Formula  Symmetry  Method  Result  expt.
tetragonal SrPbS2  P4/mmm  r²SCAN  volume 27.1 Å³/atom  -
tetragonal Ta2Nb  I4/mmm  PET-MAD-S 1.6 (machine-learned potential)  formation energy 0.00 eV/atom  -
tetragonal LaIr5Al2  I4/mmm  optB88-vdW  density of states within about 0.2 eV of the Fermi level 0.542 states/eV per atom  -
tetragonal PbSe  I4/mmm  LDA  volume 27.7 Å³/atom  PbSe (Fm-3m): volume = 28.67 Å³/atom (298 K, diffraction)